formula & symmetry & case & measured & method & remark & highest-frequency Γ mode without LO–TO splitting [cm^-1] \\
\hline
zinc-blende AlAs & F-43m & +1.5% uniaxial strain along [111] & unstrained AlAs (zinc blende, F-43m): highest zone-centre phonon = 363 cm⁻¹ (Raman) & MACE-MPA-0 (machine-learned potential) & without LO-TO splitting & 328 \\
SrHg & #221 & - & - & DFT-PBEsol & without LO-TO splitting & 90 \\